First-principles data

scheelite-type BaMoO4 [I41/a] / HSE06 / V/N: 16.8 Å³ per atom; vs measured: volume 16.67 Å³/atom (298 K, diffraction)
orthorhombic BaSrCaSnO [Pmmm, No. 47], superlattice, 3/3 stacking / MACE-MPA-0+D3(BJ) (machine-learned potential) / V/N: 27.2 Å³ per atom
cubic MnTe [Fm-3m, No. 225] / PBEsol (remark: not the ground state) / V/N: 21.8 Å³ per atom; vs measured: MnTe (P63/mmc): volume 25.08 Å³/atom (diffraction)
tetragonal Fe3CoAl4 [P4/mmm, No. 123] / SevenNet-l3i5 (machine-learned potential) / V/N: 11.8 Å³ per atom
orthorhombic Al2Se3 [Imm2, No. 44] / r2SCAN / V/N: 25.4 Å³ per atom; vs measured: Al2Se3 (Cc): volume 24.63 Å³/atom (diffraction)
tetragonal CoPb2 [I4/mcm, No. 140] / r2SCAN / V/N: 20.6 Å³ per atom
orthorhombic V3Ru [Cmcm, No. 63] / PET-OMAD-S (machine-learned potential) / V/N: 12.9 Å³ per atom
orthorhombic Ge3SSeTe [Imm2, No. 44] / PET-OMat-S (machine-learned potential) / V/N: 24.5 Å³ per atom
orthorhombic WRh [Pmma, No. 51] / r2SCAN / V/N: 14.7 Å³ per atom
tetragonal Al3BiTe2 [I4/mmm, No. 139] / PET-OMAD-S (machine-learned potential) / V/N: 24.5 Å³ per atom
orthorhombic ZrNbVMn [Pmma, No. 51], superlattice, 2/2 stacking / BEEF-vdW / V/N: 16.3 Å³ per atom
Cu2AlGaTe4 [Pc], 2 + 2 superlattice / HSE06 / V/N: 27.6 Å³ per atom
Ru2BC [P-6m2], 4 + 4 superlattice / MS-PBEl / V/N: 9.9 Å³ per atom
hexagonal Ba2PtCuBiSb [P-6m2, No. 187], superlattice, 1/1 stacking / PET-MAD-S 1.6 (machine-learned potential) / V/N: 30.2 Å³ per atom
Pd4Ag2ZnHg [Pmma], 2 + 2 superlattice / HSE06 / V/N: 16.1 Å³ per atom
tetragonal HfTiGe [P4/mbm, No. 127], superlattice, 1/1 stacking / LDA / V/N: 17.0 Å³ per atom
tetragonal NiPdAl [P4/nbm, No. 125], superlattice, 2/2 stacking / HSE12s / V/N: 13.4 Å³ per atom
tetragonal BaLa2O2 [I4/mmm, No. 139] / PBEsol / V/N: 32.9 Å³ per atom
SrC2 [C2/m] / LDA / V/N: 18.0 Å³ per atom; vs measured: SrC2 (I4/mmm): volume 19.09 Å³/atom (diffraction)
zircon-type DyVO4 / PBEsol+U / V/N: 13.2 Å³ per atom; vs measured: volume 13.34 Å³/atom (diffraction)
Sn2CdGeSeSTe2 [Pm], 2 + 2 superlattice / rev-vdW-DF2 / V/N: 27.5 Å³ per atom
tetragonal ordered CaPbAs0.5P0.5 [P4mm, No. 99] / LDA / V/N: 26.0 Å³ per atom
2H-Ag / LDA / V/N: 16.3 Å³ per atom; vs measured: volume 17.81 Å³/atom (diffraction)
tetragonal BaCa2Mg [P4mm, No. 99] / MACE-MPA-0 (machine-learned potential) / V/N: 41.9 Å³ per atom
orthorhombic SnPbO2 [Pbcm, No. 57], superlattice, 2/2 stacking / LDA / V/N: 17.7 Å³ per atom
D019 Ti3Al / PET-MAD-S 1.6 (machine-learned potential) / V/N: 16.7 Å³ per atom; vs measured: volume 16.72 Å³/atom (300 K, diffraction)
triclinic ordered Ba0.5Sr0.5O2 [P-1, No. 2], superlattice, 2/2 stacking / PBEsol (remark: doubtful: two programs disagree under PBEsol) / V/N: 15.2 Å³ per atom
hexagonal YRu3Ni2 [P6/mmm, No. 191] / PBEsol / V/N: 15.0 Å³ per atom
rhombohedral CuAgAl2O4 [R-3m, No. 166], superlattice, 1/1 stacking / r2SCAN / V/N: 10.5 Å³ per atom
tetragonal ordered MnAl0.5Ga0.5 [P4/mmm, No. 123] / r2SCAN / V/N: 13.4 Å³ per atom
cubic BaTiS3 [Pm-3m, No. 221] / PET-MAD-S 1.6 (machine-learned potential) / V/N: 22.5 Å³ per atom; vs measured: BaTiS3 (P63/mmc): volume 22.92 Å³/atom (diffraction)
MgZrCo2Ni2 [Imm2], 1 + 1 superlattice / rVV10 / V/N: 13.6 Å³ per atom